First-principles data

formula  symmetry  system  measured  theory  remark  calculated energy band gap [eV]
ZrF₄  #139  -  -  r2SCAN+rVV10  -  5.3
LiHf₂N₃  #63  -  -  r2SCANh  -  1.5
SnTeS  P21/c  -  -  HSE06  -  1.7
LiBa3Sn3  C2/m  -  -  r2SCAN+rVV10  -  0.0
InVO₄  #141  -  -  DD-RSH-CAM with spin-orbit coupling  -  5.6
TaMn  #221  -  -  r2SCAN  -  0.0
Ga₂TeSe₂  #109  -  -  G0W0 with spin-orbit coupling  -  2.8
K2NiF4-type Sr₂TiO₄  -  -  band gap = 3.5 eV (powder, UV-Vis against BaSO4)  DD-r2SCANH with spin-orbit coupling  -  4.3
La₂CoSn₄  #38  -  -  r2SCAN  -  0.0
GeSi7O16  Immm  -  -  G0W0 with spin-orbit coupling  -  8.1
HoGaO3  Pnma  -  -  an optimally tuned hybrid  4f levels left out  6.6
TaON  #109  -  TaON (P21/c): band gap = 2.5 eV (approximate value)  HSE06  -  2.6
PbPd₈O₂(Se₂O₅)₇(SeO₃)  #1  -  -  HSE06+D3  -  1.8
Ag₂CdSiSeS₃  #8  -  -  HSE06  -  1.9
CuCd2GaTe4  I-42m  -  -  HSE06+D3  -  1.5
K₂CrO₄  #62  -  -  HSE06  -  4.5
TlBO₃  #167  -  -  r2SCAN  -  1.2
Bi₂CoTcO₆  #15  -  -  r2SCAN+U  -  1.2
PtTe₂Cl₆  #2  -  -  HSE06  -  2.4
MgGa₂Te₄  #82  -  -  G0W0 with spin-orbit coupling  -  2.3
Ti₂CAs  #194  -  -  r2SCAN  -  0.0
BaGa₂GeS₆  #1  -  BaGa2GeS6 (trigonal, R3): band gap = 3.26 eV  HSE06  -  3.8
KZn(CO3)F  P-6c2  -  -  HSE06  -  6.3
CsScTe₂  #194  no spin  -  r2SCAN  -  1.2